At the DFT-PBEsol level, Ga4PAsSb2 (P3m1) (constrained to the In4PAsSb2 lattice) shows an incompressibility of 18 GPa.
According to EAM (force field), the Fe-Pd-Ni compound Fe2PdNi (P4/mmm) (remark: doubtful: it relaxed to a cell whose proportions differ from the given one's by over 8%) has an incompressibility of 152 GPa.
As measured, CaTiO3 (Pnma) has a bulk modulus of 171 GPa (high-pressure diffraction). According to DFT-r2SCAN, cubic perovskite CaTiO3 has an incompressibility of 195 GPa.
At the DFT-PBEsol level, In3N2Sb (I-4m2) shows an incompressibility of 83 GPa.
According to SevenNet-l3i5 (machine-learned potential), vanadium molybdenum silicide (VMo2Si6) (Fmmm) has an incompressibility of 201 GPa.
At the DFT-PBE level, the Tl-Pb compound TlPb (R-3m) shows an incompressibility of 34 GPa.
According to DFT-PBE, Cd2SeTe (P3m1) has an incompressibility of 39 GPa.
According to SevenNet-0 (machine-learned potential), KTiSn2O6 (Amm2) has an incompressibility of 51 GPa.